Computed values

orthorhombic InGeSiP (space group Pmn2₁) | DD-RSH-CAM with spin-orbit coupling | calculated energy by which the lowest direct gap exceeds the band gap with the DD-RSH-CAM functional 0.00 eV
tetragonal LiHf₃N₄ (lithium hafnium nitride) (space group I4/mmm) | r2SCAN | ρ_calc 11.17 g/cm^3 | energy above the convex hull of competing phases 13 meV/atom | cohesive energy (E_coh) 6.79 eV/atom | density of states at the Fermi level 0.13 per eV per atom
orthorhombic CsCr₃S₃ (cesium chromium sulfide) (space group Fmmm) | r2SCAN, for the best-conducting or the mean polarisation | lowest plasmon excitation energy (polarization-averaged or polarized along the best-conducting direction) 1.46 eV
orthorhombic Al₂MgSiP₄ (space group Pmn2₁) | r2SCAN+rVV10 | heat of formation -0.6 eV/atom
YInSn2 (space group P4/mmm) | PBEsol | magnetic moment per atom 0.0 μB per atom
tetragonal ordered In₀.₂₅Ga₀.₇₅As (space group I4̄2m), temperature: 300 | Boltzmann equation in PET-MAD, on a structure that the potential relaxed and DFT didn't | off-diagonal fraction κ_OD/κ_L at 300 K (phonon Boltzmann transport, MLFF) 0.88 % | 4ph share of the total scattering rate of heat-carrying phonons at 300 K (phonon BTE with an ML potential) 10.5 % | MLIP-BTE mean free path Λ_50 at 50% thermal conductivity accumulation at 300 K 207.7 nm | phonon thermal conductivity along a at 300 K from the BTE with MLIP force constants 19.77 W m⁻¹ K⁻¹ | b-axis lattice thermal conductivity at 300 K (machine-learned interatomic potential, phonon BTE) 19.77 W m⁻¹ K⁻¹ | c-axis κ_lat at 300 K from Boltzmann transport with a machine-learned force field 17.91 W m⁻¹ K⁻¹
cubic CrCd₃Al₂₈Sb₃₂ (chromium cadmium aluminum antimonide) (space group P4̄3m) | r2SCAN+rVV10 | maximum local magnetic moment 3.19 μB | J_s 0.00 T | unsigned degree of spin polarisation at E_F 0.00 % | energetic preference for ferromagnetism over the lowest-lying alternative ordering -7 meV per magnetic atom
tetragonal ZnGa₂SnN₄ (zinc gallium tin nitride) (space group I4̄2m), temperature: 300 | r2SCAN | maximum directional lattice thermal conductivity at 300 K from the Boltzmann transport equation with r2SCAN 76.48 W m⁻¹ K⁻¹ | mean κ_lat at 300 K with no phonon–isotope scattering (r2SCAN phonon BTE) 88.14 W m⁻¹ K⁻¹ | Γ_4ph/Γ_total of heat-carrying phonons at 300 K (r2SCAN, BTE) 4.6 % | mean free path above which phonons carry half of the heat at 300 K (Boltzmann transport, r²SCAN) 267.3 nm | a-axis lattice thermal conductivity at 300 K (r2SCAN, phonon BTE) 76.48 W m⁻¹ K⁻¹ | r2SCAN lattice thermal conductivity κ_L in the b direction at 300 K from the phonon Boltzmann equation 76.48 W m⁻¹ K⁻¹
pyrochlore Pt₂Pr₂O₇ | r2SCAN+rVV10 (remark: 4f moments left out) | magnetic moment per atom 0.0 μB per atom
pyrochlore Sc₂Si₂O₇ | r2SCAN0 | cell volume per atom 9 Å³ per atom; vs measured: Sc2Si2O7 (C2/m): volume 11.47 Å³/atom (diffraction)
orthorhombic BaCsAsSe₄ (space group Pnma) | r2SCAN+rVV10 | magnetic moment per atom 0.0 μB per atom
orthorhombic Sc₂MoB₅ (scandium molybdenum boride) (space group Cmcm) | r2SCAN, harmonic | lowest Γ-point optical phonon frequency (r2SCAN, negative if imaginary) 126 cm^-1 | highest Γ-point phonon frequency without LO-TO splitting (r2SCAN) 819 cm^-1 | lowest phonon frequency at cell-doubling wave vectors from r2SCAN (negative values denote imaginary modes) -31 cm^-1 | most negative vibrational frequency with the r2SCAN meta-GGA (0 if all frequencies are real) -31 cm^-1 | highest frequency in the r²SCAN phonon dispersion 821 cm^-1
trigonal ordered Ba₀.₅Ca₀.₅In₂AsP (space group P3̄m1) | r2SCAN+rVV10 | shear elastic modulus 35 GPa | Young's modulus 86 GPa
cubic Ta₂O₃F₃ (space group Pm3̄m) | r2SCAN | heat of formation -3.2 eV/atom
ZnSn2Cl6 (space group P-1) | r2SCAN | cell volume per atom 28 Å³ per atom
hexagonal AlTlSiO₄ (space group P6₃) | r2SCAN | cell volume per atom 15 Å³ per atom; vs measured: AlTlSiO4 (P21/c): volume 15.04 Å³/atom (diffraction)
pyrite-type SiO2 (space group Pa-3) | r2SCAN0 (remark: without LO-TO splitting) | highest Γ-point phonon frequency 866 cm^-1; vs measured: SiO2 (rutile (stishovite), P42/mnm): highest zone-centre phonon 967 cm⁻¹ (Raman scattering)
monoclinic GeSi₂As₃ (space group C2/m) | HSE06 with spin-orbit coupling where it matters, averaged at 300 K, over all directions | average effective mass of holes with the HSE06 hybrid functional 0.53 m₀
tetragonal Ba₂HgMoO₆ (barium mercury molybdenum oxide) (space group I4/m) | r2SCANh (remark: without LO-TO splitting) | highest Γ-point phonon frequency 798 cm^-1
cubic Mg-Tl-Pb compound Mg₄TlPb₃ (space group Im3̄m) | r2SCAN | cell volume per atom 25 Å³ per atom
cubic NF₈B (space group P4̄3m) | HSE06 | calculated E_g^dir 7.16 eV
trigonal Mo-Ru compound Mo₅Ru (space group P3̄m1) | r2SCAN+rVV10 | heat of formation 0.1 eV/atom
rhombohedral BaYb₃O₄ (barium ytterbium oxide) (space group R3̄m) | r2SCAN (remark: the magnetic order is undecided) | magnetic moment per atom 0.0 μB per atom
monoclinic InSb₃O₆ (space group P2₁/c) | HSE06 | calculated band gap 2.5 eV